First-principles data

According to r²SCAN+rVV10, Li2B4O7 (I41cd) (remark: without LO-TO splitting) has a highest zone-center phonon frequency of 1512 cm-1. When it is measured, the highest zone-centre phonon is 1428 cm⁻¹ (Raman scattering). At the r2SCAN level, RhAlCu₂O₄ (C2/m) (remark: without LO-TO splitting) shows a highest zone-center phonon frequency of 718 cm-1. At the r²SCAN+rVV10 level, LuAgTe2 (P-421m) (remark: without LO-TO splitting) shows a highest zone-center phonon frequency of 153 cm-1. At the r2SCAN level, BiLiSe₂ (Fd3̄m) (remark: without LO-TO splitting) shows a highest zone-center phonon frequency of 217 cm-1. According to r2SCAN, Cs2Y2W3O13 (C2/c) (remark: without LO-TO splitting) has a highest zone-center phonon frequency of 979 cm-1. At the r2SCAN level, Al₂ZnLi₂O₅ (P2₁) (remark: without LO-TO splitting) shows a highest zone-center phonon frequency of 821 cm-1. At the r2SCAN level, W₄Rb₂O₁₃ (Pbcm) (remark: without LO-TO splitting) shows a highest zone-center phonon frequency of 968 cm-1. At the r²SCAN+rVV10 level, SbSeI (Pmn2₁) (remark: without LO-TO splitting) shows a highest zone-center phonon frequency of 171 cm-1. When SbSeI (Pnma) is measured, the highest zone-centre phonon is 207 cm⁻¹ (film, Raman). At the r2SCAN level, Zn(OH)F (Cc) (remark: without LO-TO splitting) shows a highest zone-center phonon frequency of 3699 cm-1. At the r²SCAN+rVV10 level, MgCl₂O₄ (C2/m) (remark: without LO-TO splitting) shows a highest zone-center phonon frequency of 884 cm-1. At the r²SCAN+D4 level, ScOF (R3̄m) (remark: without LO-TO splitting) shows a highest zone-center phonon frequency of 535 cm-1. According to r²SCAN+rVV10, yellow TlI (remark: without LO-TO splitting) has a highest zone-center phonon frequency of 73 cm-1.